First-principles data

crystal; space group; system; functional; remark; result; experiment
Co2GeSi; P21; +1.2% uniaxial strain along [001]; DFT (r2SCAN); -; "E(ε) − E(0) 1.152 meV atom⁻¹; tension-positive uniaxial stress 2.722 GPa"; -
InBNP; P-6m2; -; PBE+D3; -; min. optical phonon freq. at Γ (imag. as negative) -140.4 cm⁻¹; -
W3MoS4Se4; P-6m2; -; GFN1-xTB (tight binding); -; calculated E_g^dir 0.618 eV; -
ordered Ge0.75Si0.25; P-6m2; ε_[0001] = -2%, uniaxial; PET-OMAD-S (machine-learned potential); -; "E(ε) − E(0) 3.598 meV atom⁻¹; tension-positive uniaxial stress -2.681 GPa"; -
RuFe2Pd; P4/mmm; -2.4% isotropic strain within the (001) plane; vdW-DF-cx; doubtful; calculated band-gap energy 0.00 eV; -
SrZrFe4; F-43m; 4 GPa; DFT (PBE); doubtful; "DOS at E_F 1.370 states/eV per atom; spin polarization around the Fermi energy -54.68 %"; -
BiVSe4; P21/m; P21/m starting geometry; DFT (LDA); -; relative total energy (Cmcm phase taken as zero) -17.00 meV atom⁻¹; -
ordered Hf0.75Zr0.25N; Pm-3m; -; DFT (PBE); -; ΔE_f -1.76 eV atom⁻¹; -
Mo4SSeTe6; P3m1; -; DFT (LDA); doubtful: it includes the strain energy of another functional's geometry; ΔE_f -0.39 eV atom⁻¹; -
Ni4InBi; P-6m2; -; DFT (r2SCAN); -; "a 4.330 angstrom; cell length c 5.295 angstrom; calculated density 10.79 g/cm^3; average nearest-neighbor distance 2.518 angstrom"; -
Cd6S3Se2Te; Cm; -0.8% uniaxial strain along [010]; DFT (PBEsol); -; calculated E_g^dir 0.305 eV; -
Ba2In2O5; Ima2; -; DFT (PBE); -; "calculated density 6.077 g/cm^3; average nearest-neighbor distance 2.244 angstrom; a 16.89 angstrom; b 6.241 angstrom; cell length c 6.060 angstrom; mean distance between the barium site and the 7 closest atoms 2.815 angstrom"; a = 16.754, b = 6.105, c = 5.973 Å (diffraction, on the paper's own axes)
HfTaVN3; P3m1; on the lattice of HfTaNbN3; DFT (r2SCAN); -; DOS within ~0.2 eV of E_F 0.598 states/eV per atom; -
InAl3As4; Amm2; -; DFT (PBE); -; "a 4.132 angstrom; b 8.264 angstrom; cell length c 11.68 angstrom; calculated density 4.126 g/cm^3; average nearest-neighbor distance 2.501 angstrom"; -
GeC3O8; C2; -; SevenNet-l3i5+D3(BJ) (machine-learned potential); without LO-TO splitting; highest phonon wavenumber at q = 0 (without LO–TO splitting) 1174 cm⁻¹; -
SrHfNi4Si4; C2/m; +1.5% isotropic strain within the (010) plane; DFT (PBEsol); -; V/N 14.7 A^3/atom; -